Computed values

We ran HSE06 on hexagonal MnI3 (P63/mcm) (moments aligned in the same direction) and found that its calculated E_gap is 0.00 eV.
When monoclinic Rb2GeBr3Cl2I (Cm) (Cm ordering, 60% unlike pairs) is calculated with PBEsol, the median energy of optical excitations is 6.527 eV.
When rhombohedral LaY2Fe9 (R-3m) is calculated with SevenNet-l3i5 (machine-learned potential), the bulk modulus B is 99 GPa.
We ran LDA on PdCu2Ag (P4/mmm) and found that its ΔEf is -0.04 eV per atom.
When cyclododecasulfur (S) (+2.4% (010) biaxial strain) is calculated with rev-vdW-DF2, the calculated E_gap is 2.01 eV. In the lab, unstrained S (Fddd) shows a band gap of 2.5 eV.
We ran revTPSS on tetragonal Na2LaYS4 (I-4m2) (remark: doubtful: it includes the strain energy of another functional's geometry) and found that its ΔEf is -1.91 eV per atom.
We ran rVV10 on triclinic C12H11Cl3CoN6 (P-1) (external pressure of 0.5 GPa) and found that its lowest optical phonon frequency at Γ (imaginary shown as negative) is 17.00 cm^-1.
When Ba2SrY3Ag3Sn3 (Imm2) (+2% biaxial strain in the (100) plane) is calculated with PBEsol, the electronic DOS in a window of about ±0.4 eV centered on the Fermi energy is 0.587 states/eV per atom, the E_strain is 4.522 meV per atom and the avg. in-plane stress (+ = tension) is 1.277 GPa.
When Ta3V3N10 (Amm2) (+1% biaxial strain in the (001) plane) is calculated with HSE06, the calculated Eg^dir is 1.460 eV.
When hexagonal ScAuNiGa (P63mc) is calculated with LDA, the electronic DOS in a window of about ±0.2 eV centered on the Fermi energy is 0.508 states/eV per atom.
We ran r2SCAN on PdAu2In (P3m1) (-1.5% uniaxial strain along [11-20]) and found that its V/N is 18.2 Å³/atom.
When PbHg4S3Se2 (C2/m) (on the lattice of PbCd4S3Se2) is calculated with r2SCAN, the electronic DOS in a window of about ±0.2 eV centered on the Fermi energy is 0.110 states/eV per atom.
We ran LDA on orthorhombic Pd2Pt4Ge3 (Amm2) (under uniaxial strain of +1% in the [010] direction) and found that its electronic DOS in a window of about ±0.2 eV centered on the Fermi energy is 0.238 states/eV per atom.
When C26H10F4S4 (P21/c) (at 2 GPa) is calculated with r2SCAN+D3(BJ), the lowest optical phonon frequency at Γ (imaginary shown as negative) is 25.55 cm^-1.
When orthorhombic PbMgSn3Se2Te3 (Amm2) (+0.5% (001) biaxial strain) is calculated with r2SCAN, the distance from tin to the furthest atom in its first coordination sphere is 3.558 Å and the lattice strain perpendicular to the (001) planes is -0.101 %.
When trigonal ZrVI6 (P-31m) is calculated with mTASK, the magnetic moment per atom is 0.38 Bohr magnetons per atom.
We ran r2SCAN on HfTa2TiO8 (P2/m) (at 7.5 GPa) and found that its electronic DOS in a window of about ±0.4 eV centered on the Fermi energy is 0.297 states/eV per atom, its spin polarization near the Fermi level is 64.82 % and its maximum atom-resolved spin moment is 0.865 μ_B.
When C2H7NS (Cc) is calculated with r2SCAN+rVV10, the V/N is 9.3 Å³/atom. Measurements on it find a volume of 9.54 Å³/atom (193 K, diffraction).
We ran r2SCAN+rVV10 on rhombohedral Ge3Bi2Se6 (R3m) (external pressure of 0.5 GPa) and found that its a-axis lattice constant is 3.959 Å, its lattice parameter c is 61.41 Å, its crystallographic density Dx is 6.632 g/cc, its avg. NN distance rNN is 2.737 Å, its shortest bond length from Se to its first coordination sphere is 2.609 Å and its distance from selenium to the furthest atom in its first coordination sphere is 3.161 Å.
When hexagonal Mg3La3Pt2Ag (P-62m) is calculated with OFR2, the calculated E_gap is 0.00 eV.
We ran PBEsol on orthorhombic LuGa2Al4P7 (Imm2) (external pressure of 2 GPa) and found that its electron effective mass is 2.15 m_0.
When tetragonal Mn2Ir3Zn (P4/mmm) is calculated with PBEsol (remark: not the ground state), the a-axis lattice constant is 2.664 Å, the lattice parameter c is 10.84 Å, the crystallographic density Dx is 16.24 g/cc and the avg. NN distance rNN is 2.555 Å.
We ran revTPSS on rhombohedral AlB4N3P2 (R3m) (remark: doubtful: it includes the strain energy of another functional's geometry) and found that its ΔEf is -0.48 eV per atom.
When monoclinic Rb3KCu2Sb2 (Pm) is calculated with PBEsol, the electron effective mass is 0.44 m_0.
When an atomically thin sheet of MgB12 is calculated with r2SCAN, the avg. NN distance rNN is 1.740 Å, the vertical distance between the top and bottom atoms is 3.599 Å, the a-axis lattice constant is 5.082 Å and the average distance from the B site to its 3 nearest neighbors is 1.694 Å.
We ran MACE-MPA-0 (machine-learned potential) on Pt4P2O9 (Pnma) (remark: doubtful: the cell is unstable against strain in DFT) and found that its bulk modulus B is 71 GPa.
We ran rev-vdW-DF2 on PtZrSnSe6 (P-31c) and found that its calculated E_gap is 0.21 eV.
We ran PET-MAD-S 1.6+D3(BJ) (machine-learned potential) on triclinic Li2HPS4 (P1) (under uniaxial strain of -3% in the [100] direction) and found that its E_strain is 1.132 meV per atom and its applied uniaxial stress (σ > 0 for tension) is -0.633 GPa.
We ran LDA on tetragonal TaGeBi (P4/nmm) and found that its electronic DOS in a window of about ±0.2 eV centered on the Fermi energy is 0.355 states/eV per atom.
We ran PBE0 on PtAgO2 (P2/m) and found that its V/N is 13.6 Å³/atom.
We ran PBEsol on monoclinic Ga2Al2N3Sb (Cm) and found that its electronic DOS in a window of about ±0.2 eV centered on the Fermi energy is 0.172 states/eV per atom.
We ran SevenNet-l3i5 (machine-learned potential) on orthorhombic Ca3AlN3 (Cmcm) and found that its lowest optical phonon frequency at Γ (imaginary shown as negative) is 69.81 cm^-1.